First-principles data

With PBEsol+D3, we obtain for WZ gallium arsenide ((10-10) in-plane biaxial strain of -2%) an E_strain of 8.978 meV/atom and a mean biaxial stress (tension positive) of -3.248 GPa.
With PBEsol, we obtain for a sheet of PbCl2 (+4.5% biaxial strain in its plane) (remark: without LO-TO splitting) a top zone-centre optical mode of 163 cm-1.
Calculations on CsBrF [No. 139] ((001) in-plane biaxial strain of -0.75%) with HSE06@PBE yield a calculated E_g of 3.80 eV.
Calculations on ordered Ga1.5Al0.5O3 [No. 8] (uniaxial [001] strain of +2%, laterally clamped) with HSE06@PBE yield a calculated E_g of 4.29 eV. When Ga1.5Al0.5O3 (alloy, monoclinic beta, C2/m) is measured, the band gap is 5.15 eV (film, XPS energy loss onset).
Calculations on CoSn2 [I4/mcm] with LDA yield a mean density of states in a window of roughly ±0.2 eV centred on E_F of 0.493 states/eV per atom.
Calculations on a 2D form of MnPTe3 with PBEsol yield a magnetization M of 0.32 μ_B/atom.
With revPBE, we obtain for Li3FeF6 [R-3] a magnetization M of 0.50 μ_B/atom.
Calculations on Sr2PbSnO6 [No. 12] with PBE yield an average volume per atom of 14.6 Å³ per atom.
With LDA, we obtain for Tl2NCl [Pmn21] (on the lattice of In2NCl) a calculated E_g of 0.19 eV.
With PBE, we obtain for TaMo2Cu2Al6 [No. 8] ((001) in-plane biaxial strain of -1.6%) a cell parameter a of 9.260 Å, a b-axis length of 3.646 Å, a lattice parameter c of 9.883 Å, a density of 6.753 g/cc, a mean nearest-neighbour distance of 2.625 Å and a minimum distance from Mo to its nearest neighbors of 2.618 Å.
Calculations on ordered GaHf0.5Zr0.5P2F [No. 44] with PBEsol yield a cell parameter a of 3.817 Å, a b-axis length of 14.89 Å, a lattice parameter c of 6.615 Å, a density of 5.046 g/cc, a mean nearest-neighbour distance of 2.329 Å and a minimum distance from F to its nearest neighbors of 2.203 Å.
Calculations on ordered W0.75Mo0.25SSe [No. 156] ((0001) in-plane biaxial strain of -3%, no out-of-plane cell relaxation) with GFN1-xTB (tight binding) yield an electron effective mass of 0.79 m_e.
With r2SCAN, we obtain for SRO (SrRuO3) [No. 140] ((110) in-plane biaxial strain of +1.5%) a magnetization M of 0.41 μ_B/atom. Measurements on SrRuO3 (Pnma) find a net moment of 0.324 μB/atom (roughly, extrapolated to 0 K, by SQUID magnetometry, on a single crystal).
With SevenNet-l3i5 (machine-learned potential), we obtain for InScO3 [No. 156] an average volume per atom of 12.2 Å³ per atom.
With optB88-vdW, we obtain for Mg2ZnO3 [No. 164] ((11-20) in-plane biaxial strain of -0.5%) a m_h* (harmonic average over directions) of 1.132 m_e, an E_strain of 0.504 meV/atom and a mean biaxial stress (tension positive) of -1.651 GPa.
With PET-OMAD-S (machine-learned potential), we obtain for InAlSb2 [P3m1] (-0.5% biaxial strain in the (0001) plane) an average volume per atom of 31.5 Å³ per atom.
Calculations on TiNbC [P3m1] with PBE yield a mean density of states in a window of roughly ±0.2 eV centred on E_F of 1.017 states/eV per atom and a mean Fermi velocity ⟨v_F⟩ of 2.513 10⁵ m/s.
Calculations on Ba2SnNbO6 [No. 123] with SevenNet-l3i5 (machine-learned potential) yield a heat of formation of -2.46 eV atom⁻¹.
Calculations on LuScTa2Se8 [No. 8] ((010) in-plane biaxial strain of +3%) with MACE-MPA-0+D3(BJ) (machine-learned potential) yield an E_strain of 7.194 meV/atom and a mean biaxial stress (tension positive) of 1.486 GPa.
Calculations on Li2CoMn3O8 [R-3m] with RPBE yield a max. atomic spin moment m_s of 2.538 μB.
With PBE+D3(BJ), we obtain for In2SSe2 [No. 164] ((0001) in-plane biaxial strain of +2%) an E_strain of 6.687 meV/atom and a mean biaxial stress (tension positive) of 2.143 GPa.
With r2SCAN+D3(BJ), we obtain for AlB5N6 [No. 189] a m_h* (harmonic average over directions) of 0.964 m_e.
With PBE, we obtain for Li4MoFe3P4 [Amm2] a longest P bond length in the first coordination shell of 2.844 Å.
Calculations on Sr2MnPtO6 [No. 123] with LDA (VWN) yield a magnetization M of 0.30 μ_B/atom.